hybrid DFT (HSE06) predicts that orthorhombic NaCuS (Pnma, #62) has an average volume per atom of 23 Å³/atom.
r2SCAN+rVV10 gives orthorhombic Cs<sub>3</sub>Lu<sub>7</sub>Se<sub>12</sub> (Pnnm, #58) an average volume per atom of 29 Å³/atom.
DFT (r2SCAN) predicts that NaSi2As2 (C2/m) has a total magnetic moment per atom of 0.0 Bohr magnetons per atom.
DFT (r2SCAN) gives Gd2PtAs2 (P63/mmc) a total magnetic moment per atom of 1.4 Bohr magnetons per atom.
G0W0@r2SCAN (with r2SCAN's spin-orbit coupling added) gives BaSiB2O6 (P1) a calculated smallest direct gap from G0W0 with spin-orbit coupling of 9.04 eV and a calculated direct QP gap minus fundamental QP gap (G_0W_0, SOC included) of 0.10 eV.
DFT (r2SCAN) predicts that hexagonal BP (P6<sub>3</sub>/mmc, #194) has a heat of formation of -0.1 eV per atom. Experiment gives BP (cubic, F-43m) a formation enthalpy of -29 kcal/mol, or -0.629 eV/atom (295 K, from violet phosphorus).
hybrid DFT (HSE06) gives CdVAsO6 (Cm) a calculated smallest valence-to-conduction band separation at the same k-point of 3.53 eV.
hybrid DFT (HSE06) predicts that trigonal Tl<sub>2</sub>Fe<sub>3</sub>O<sub>3</sub>(SO<sub>4</sub>)<sub>2</sub> (P321, #150) has an E<sub>g</sub>^HSE06 of 0.94 eV.
hybrid DFT (HSE06) predicts that SrPb2Cl6 (P-62m) has a calculated band gap of 4.1 eV.
vdW-DF3-opt2 gives orthorhombic BiSeI (Pnma, #62) a ρ<sub>calc</sub> of 7.06 g/cm³ and a signed distance to the hull of all other phases (positive above) of -13 meV atom⁻¹. Experimentally, it has a density of 7.16 g/cm³ (298 K, X-ray).
r2SCAN+D4 gives orthorhombic ZrIBr (Pmma, #51) a total magnetic moment per atom of 0.0 Bohr magnetons per atom.
r2SCAN linear response, Monte Carlo predicts that HgMn4Te4 (I4/mmm) (transition: Néel) has an antiferromagnetic ordering temperature T_N from linear-response exchange parameters of 327 K.
DFT (r2SCAN) gives hexagonal Ti<sub>5</sub>Si<sub>3</sub>O (P6<sub>3</sub>/mcm, #193) a modulus of elasticity in shear of 125 GPa and a modulus of elasticity of 303 GPa.
hybrid DFT (HSE06) predicts that tetragonal KBe<sub>4</sub>As<sub>3</sub> (P4/mmm, #123) has a calculated smallest valence-to-conduction band separation at the same k-point of 1.50 eV.
r2SCAN0 gives tetragonal SiO<sub>2</sub> (I4/mcm, #140) an average volume per atom of 13 Å³/atom. In the lab, SiO2 (P3221) shows a volume of 12.55 Å³/atom (diffraction).
r2SCAN+U predicts that perovskite HoVO<sub>3</sub> has an average volume per atom of 11 Å³/atom. In experiments on HoVO3 (Pnma), the volume is 11.35 Å³/atom (diffraction).
r2SCAN+U predicts that CsCrF6 (R-3) (remark: the magnetic order is undecided) has a maximum on-site magnetic moment of 0.87 Bohr magnetons, a magnetisation μ<sub>0M</sub> of 0.09 T and an energy change from FM to the most stable non-FM ordering of 0.0 meV per magnetic atom.
DFT (r2SCAN) gives tetragonal BaSr<sub>3</sub>Nb<sub>2</sub>Mo<sub>2</sub>O<sub>12</sub> (P4/n, #85) a maximum on-site magnetic moment of 1.35 Bohr magnetons, a magnetisation μ<sub>0M</sub> of 0.00 T, a magnitude of the spin polarisation P at the Fermi energy of 0.0 % and an energy change from FM to the most stable non-FM ordering of -178 meV per magnetic atom.
DFT-PBE gives hexagonal Ti<sub>3</sub>SnV<sub>2</sub>S<sub>4</sub> (P-6m2, #187) (spin-unpolarized) a modulus of elasticity in shear of 76 GPa and a modulus of elasticity of 192 GPa.
hybrid DFT (HSE06) gives elpasolite Cs2NaLuCl6 (Fm-3m) a calculated smallest valence-to-conduction band separation at the same k-point of 6.89 eV.
r2SCAN+U gives orthorhombic ZnCoVO<sub>4</sub> (Imma, #74) a maximum on-site magnetic moment of 2.58 Bohr magnetons, a magnetisation μ<sub>0M</sub> of 0.00 T and an energy change from FM to the most stable non-FM ordering of -2 meV per magnetic atom.
r2SCAN+U gives RbNiAuF6 (I-4) a ρ<sub>calc</sub> of 5.10 g/cm³.
r2SCAN+rVV10 gives monoclinic Ba<sub>3</sub>Ni<sub>4</sub>Sb<sub>6</sub> (C2/m, #12) a ρ<sub>calc</sub> of 6.77 g/cm³, a signed distance to the hull of all other phases (positive above) of 42 meV atom⁻¹, a cohesion energy of 3.97 eV per atom and an electronic density of states at the Fermi level N(E<sub>F</sub>) of 0.48 per eV per atom.
DFT (LDA) gives kuramite Cu<sub>3</sub>SnS<sub>4</sub> a heat of formation of -0.4 eV per atom.